Computed values

With r²SCAN, we obtain for HoCuS$_{2}$ in Pnma an enthalpy of formation of -1.61 eV per atom. With GGA-PBE, we obtain for Sc$_{2}$RuAl in P4/mmm an enthalpy of formation of -0.57 eV per atom. With r²SCAN, we obtain for L12 Pt$_{3}$Ga an enthalpy of formation of -0.46 eV per atom. In the lab, Pt3Ga (Pm-3m) shows a formation enthalpy of -165 kJ/mol (powder, direct synthesis calorimetry at 1373 K). With r2SCAN+rVV10, we obtain for K$_{2}$FeAuBr$_{6}$ in P$\bar{1}$ an enthalpy of formation of -1.05 eV per atom. Calculations on CsLaZnTe$_{3}$ in Cmcm with GGA-PBE yield an enthalpy of formation of -1.17 eV per atom. With r²SCAN, we obtain for Na2CaHg3Bi3 in P63/mcm an enthalpy of formation of -0.31 eV per atom. With r²SCAN, we obtain for ordered Cs$_{0.5}$Li$_{1.5}$ZnSe$_{2}$ in P$\bar{3}$m1 an enthalpy of formation of -1.18 eV per atom. Calculations on NiFe$_{3}$S$_{6}$ in Cm with r²SCAN yield an enthalpy of formation of -0.41 eV per atom.